First-principles data

With r²SCAN, we obtain for ordered In₀.₅Ga₀.₁₂₅Al₀.₃₇₅P (P4̄m2) a volume per atom of 22.9 A^3/atom. Calculations on Be₃Mg₃S₅Te (P3m1) with SCAN+rVV10 yield a volume per atom of 19.6 A^3/atom. Calculations on Ti2NbAl3 (P-3m1) with PBEsol yield a volume per atom of 16.1 A^3/atom. With PBEsol, we obtain for GeSiC2 (P-4m2) (-1.2% biaxial strain in the (001) plane) a volume per atom of 10.9 A^3/atom. With MACE-MPA-0 (machine-learned potential), we obtain for BaTiAs₂O₈ (C2/m) a volume per atom of 15.7 A^3/atom. Calculations on ordered CdS₀.₇₅Te₀.₂₅ (P4̄m2) with PET-OMat-S (machine-learned potential) yield a volume per atom of 28.5 A^3/atom. With r²SCAN, we obtain for NaAg₃ZrSe₄ (P4̄3m) a volume per atom of 28.0 A^3/atom. With SevenNet-0 (machine-learned potential), we obtain for RhAg2CuAl4 (P3m1) a volume per atom of 16.0 A^3/atom. Calculations on Cs₂GeF₂Cl₄ (I4/mmm) with r2SCAN+D3(BJ) yield a volume per atom of 27.4 A^3/atom. With r²SCAN, we obtain for Nb₅Mo (P4/mmm) a volume per atom of 17.5 A^3/atom. Calculations on Sr₆ZrO₈ (Fm3̄m) (8 GPa) with HSE06 yield a volume per atom of 16.2 A^3/atom. With PBEsol, we obtain for IrCrO₄ (Cmmm) a volume per atom of 9.9 A^3/atom. Calculations on Ca₂ScAg₃ (P4/mmm) with PET-OMat-S (machine-learned potential) yield a volume per atom of 23.8 A^3/atom. With HSE06+D3(BJ), we obtain for MgTe (R3̄m) a volume per atom of 30.5 A^3/atom. Experiment gives MgTe (P63mc) a volume of 33.00 Å³/atom (diffraction). With OFR2, we obtain for TaNiGe (P-6m2) a volume per atom of 14.0 A^3/atom. With r²SCAN, we obtain for LiSc₂TaO₆ (R3) (+0.75% (0001) biaxial strain) a volume per atom of 11.6 A^3/atom. Calculations on ordered W₂CSi₀.₅Ge₀.₅ (P6̄m2) with PET-OMat-S (machine-learned potential) yield a volume per atom of 13.2 A^3/atom. Calculations on Na₈SF₆ (R3̄) with HSE06 yield a volume per atom of 16.0 A^3/atom. Calculations on beta-As₂Te₃ with PET-OMAD-S+D3(BJ) (machine-learned potential) yield a volume per atom of 25.5 A^3/atom. In the lab, As2Te3 (C2/m) shows a volume of 28.25 Å³/atom (diffraction). Calculations on InAl₂Se₃ (C2/m) with r2SCAN+D3(BJ) yield a volume per atom of 26.7 A^3/atom. Calculations on NbMo5PtAl (Pmm2) with r2SCAN+SOC yield a volume per atom of 15.6 A^3/atom. With MACE-MPA-0 (machine-learned potential), we obtain for ordered Sn₀.₅Ge₀.₅S₀.₂₅Se₀.₇₅ (R3m) (+0.75% uniaxial deformation along [112̄0]) (remark: doubtful: it relaxed to a cell whose proportions differ from the given one's by over 8%) a volume per atom of 25.1 A^3/atom. With r²SCAN, we obtain for CdSnAsSb (R3m) a volume per atom of 31.7 A^3/atom. Calculations on CeNiO₃ (R3̄c) with HISS (remark: doubtful) yield a volume per atom of 11.4 A^3/atom. Calculations on La2Mn2O3Te2 (I4/mmm) with Hartree-Fock yield a volume per atom of 22.5 A^3/atom. With PBEsol, we obtain for RuRh₇ (Fm3̄m) a volume per atom of 13.5 A^3/atom. With HSE06, we obtain for Ni4Mg2In5Sn (P-42m) a volume per atom of 19.3 A^3/atom. Calculations on Hf2V3Pt (R-3m) (+1.5% uniaxial strain along [0001]) with PET-OMAD-S (machine-learned potential) yield a volume per atom of 16.0 A^3/atom. With PBEsol, we obtain for SnZn₃Se₄ (R3m) a volume per atom of 25.2 A^3/atom. With PBEsol, we obtain for ordered Sc₀.₂₅Ga₀.₂₅Al₀.₅N (R3m) (+0.75% (0001) biaxial strain) a volume per atom of 11.7 A^3/atom. Calculations on ordered Sn₀.₅Ge₀.₅O₂ (Cmmm) with rigid-ion Morse (force field) yield a volume per atom of 10.6 A^3/atom. With PET-MAD-S 1.6 (machine-learned potential), we obtain for LaYPtRh (Amm2) a volume per atom of 22.9 A^3/atom.